Within r2SCAN meta-GGA, Cs₂RbBiF₆ (Fm3̄m) (under biaxial strain of +1.6% in the (001) plane, other dimensions fixed) is found to have a ΔE vs. the undeformed cell of 2.010 meV/atom and a direction-averaged in-plane stress σip (positive for tension) of 1.164 GPa.
LiHg₂Al₂ (P4/nmm) was studied in PET-OMAD-S (machine-learned potential), where its E_f equals -0.04 eV/atom.
Within PET-OMat-S (machine-learned potential), a two-dimensional (2D) nanosheet of TiSSe (both in-plane lattice constants changed by +3%) is found to have a ΔE vs. the undeformed cell of 13.63 meV/atom and a mean in-plane 2D stress (positive = tensile) of 2.006 N/m.
As measured, unstrained Rh (Fm-3m) has a volume of 13.75 Å³/atom (diffraction). hexagonal close-packed Rh (under uniaxial strain of +0.8% in the [112̄0] direction) was studied in PET-OMat-S (machine-learned potential), where its atomic volume equals 14.2 Å^3/atom.
Experiment gives Rb3AgO2 (P212121) a volume of 24.55 Å³/atom (diffraction). Within DFT (PBE), Rb₃AgO₂ (R3̄c) is found to have an atomic volume of 26.2 Å^3/atom.
Within DFT (PBE), a two-dimensional (2D) nanosheet of ordered PtSe₀.₂₅S₁.₇₅ (both in-plane lattice constants changed by +1%) is found to have an effective mass of electrons of 0.66 m0.
ordered MoS₁.₇₅Se₀.₂₅ (Cm) (under uniaxial strain of +1% in the [010] direction) was studied in DFT (PBEsol), where its computed smallest valence-to-conduction band gap at the same k-point equals 1.373 eV.
Within PET-OMAD-S (machine-learned potential), a two-dimensional (2D) nanosheet of ReSSe is found to have an E_f of -0.20 eV/atom.
PbZnSeTe (R3m) was studied in PBE+D3(BJ), where its atomic volume equals 34.0 Å^3/atom.
Ni₂ReSn (Fm3̄m) was studied in DFT (PBEsol) (remark: doubtful: the cell is unstable against strain in DFT), where its C11 equals 198.3 GPa, its C12 equals 228.9 GPa and its C44 equals 86.25 GPa.
Within PBE+D3(BJ), a sheet of BiSb3Te6 (+1% biaxial strain in its plane) (remark: doubtful) is found to have a harmonic average of the effective mass of holes over crystal directions of 0.451 m0.
Within revPBE, ordered TiSi₀.₅Ge₁.₅ (Cm) (remark: doubtful: it includes the strain energy of another functional's geometry) is found to have an E_f of -0.11 eV/atom.
Within PET-OMAD-S (machine-learned potential), ordered WGe₀.₅Si₁.₅ (Aem2) is found to have an E_f of -0.33 eV/atom.
Fe₂PtNi (Pmm2) was studied in r2SCAN meta-GGA, where its DOS near EF (about ±0.4 eV) equals 0.619 states/eV per atom, its spin polarisation in the vicinity of the Fermi level equals -53.97 % and its maximum atom-resolved spin moment equals 3.109 Bohr magnetons.
Pb2TiZrO6 (P4/mmm) was studied in DFT (PBE), where its atomic volume equals 13.6 Å^3/atom.
Within GLLB-SC, Ga₂AlAs₃ (Imm2) is found to have a computed band gap Eg of 1.63 eV.
HfVNb2N4 (P2/m) (+1.6% biaxial strain in the (100) plane, other dimensions held) was studied in DFT-LDA, where its computed band gap Eg equals 0.00 eV.
ordered W₀.₅Mo₀.₅ (Cmmm) (-0.75% equibiaxial strain in (010)) was studied in LAK, where its atomic volume equals 16.3 Å^3/atom.
Within RPBE, ordered Sn₀.₂₅Si₀.₇₅ (R3m) (under uniaxial strain of +3% in the [0001] direction) is found to have a softest optical mode frequency at q = 0 (negative if unstable) of 88.99 cm⁻¹.
Within DFT (PBEsol), Cu₂GaAlO₄ (C2/m) is found to have an effective mass of electrons of 0.51 m0.
Mg4CBr4 (I4/mmm) was studied in DFT (PBE), where its effective mass of electrons equals 0.13 m0.
IrCu₅ (R3̄m) was studied in MACE-MPA-0 (machine-learned potential), where its C11 equals 266.5 GPa, its C12 equals 123.4 GPa, its C13 equals 20.20 GPa, its C33 equals 318.3 GPa and its C44 equals -32.97 GPa.
Within WC, Ta₂NbAl₉ (Fmmm) is found to have a computed band gap Eg of 0.00 eV.
TaSnS₄ (P3̄m1) was studied in optB88-vdW, where its E_f equals -0.70 eV/atom.
cubic perovskite BaTiO₃ (under biaxial strain of +1.5% in the (001) plane, other dimensions fixed) was studied in rigid-ion Morse (force field), where its ΔE vs. the undeformed cell equals 6.114 meV/atom and its direction-averaged in-plane stress σip (positive for tension) equals 4.890 GPa.
Within DFT (PBEsol), KMnH3 (Pm-3m) is found to have a softest optical mode frequency at q = 0 (negative if unstable) of 190.4 cm⁻¹.
ordered PdGe₀.₅Si₀.₅ (P2₁) was studied in DFT (PBEsol), where its E_f equals -0.43 eV/atom.
Sc₂AlGaO₆ (R3) (+3.6% equibiaxial strain in (0001)) was studied in PET-OMAD-S (machine-learned potential), where its ΔE vs. the undeformed cell equals 32.77 meV/atom and its direction-averaged in-plane stress σip (positive for tension) equals 13.82 GPa.
Within DFT (PBEsol), GaAl₅P₂Sb₄ (Cm) (under uniaxial strain of +4.5% in the [010] direction) is found to have an atomic volume of 26.5 Å^3/atom.
Within HSE06@PBE, GaAlAsSb (P3m1) (in the GaAlPSb lattice) is found to have a computed smallest valence-to-conduction band gap at the same k-point of 0.964 eV.
Within r2SCAN meta-GGA, double perovskite Rb₂AgSbCl₆ is found to have an effective mass of electrons of 0.36 m0.
Within SCAN, CuZnO₂ (P3m1) is found to have a DOS near EF (about ±0.2 eV) of 0.629 states/eV per atom and an avg. Fermi velocity vF of 2.269 10⁵ m/s.